Simulation summary

1. AuSe2NbO7 (space group Cmcm): MACE-MPA-0+D3(BJ) (machine-learned potential) volume 14.3 Å3/atom
2. rhombohedral Al1 In1 O6 Zn3 (space group R3m): r2SCAN meta-GGA volume 11.4 Å3/atom
3. tetragonal As1 Cu1 Hg1 (space group P4/nmm), at 3 GPa: PET-MAD-S 1.6 (machine-learned potential) volume 17.8 Å3/atom
4. cubic cadmium thiogallate (space group Fd-3m), -2.4% uniaxial strain along [001]: DFT (PBEsol) volume 19.9 Å3/atom [experimental value: unstrained CdGa2S4 (I-4): volume 22.37 Å³/atom (diffraction)]
5. In2AlAsSb2 (space group Imm2), at 3 GPa: PBE+D4 volume 29.1 Å3/atom
6. rhombohedral N4 Nb1 Ti2 V1 (space group R3m), -1.5% biaxial strain in the (10-10) plane: DFT (PBEsol) volume 9.2 Å3/atom
7. tetragonal niobium phosphide (space group I4_1md): optB88-vdW volume 16.2 Å3/atom
8. monoclinic Ni3 Pt1 Si4 (space group Pm), +2.4% uniaxial strain along [001]: PET-OMAD-S (machine-learned potential) volume 12.7 Å3/atom
9. hcp copper: DFT (PBE) volume 12.1 Å3/atom [experimental value: Cu (Fm-3m): volume 11.79 Å³/atom (293 K, diffraction)]
10. rhombohedral C1 Ga2 S1 (space group R3m): AM05 volume 16.2 Å3/atom
11. rhombohedral As1 Ga3 In4 N6 (space group R3m): DFT (PBE) volume 16.2 Å3/atom
12. TiSiO4 (space group P-6m2), +0.5% uniaxial strain along [11-20]: DFT-LDA volume 20.3 Å3/atom